Calculated properties

- trigonal Mo3 S4 Se2 Te2 W1 in #156, P3m1 atomic arrangement with 8% mixed pairs: r2SCAN+D3(BJ) energy of formation -0.7 eV per atom
- cubic Ru2 Si1 Ti1 in #225: r²SCAN (remark: doubtful: the gap is so narrow that the bands may be crossed or inverted) calculated band gap 0.1 eV [experiment: band gap = 0.24 eV (polycrystal)]
- SrRhO6Cl in P312: CAM-B3LYP calculated band gap 6.6 eV
- ZnSnO3 in P4/mbm: r²SCAN density 6.556 g/cm³, mean distance to the nearest neighbour 2.062 Å, lattice constant a 5.515 Å, lattice constant c 3.865 Å, mean distance from the Zn site to its 8 nearest neighbours 2.527 Å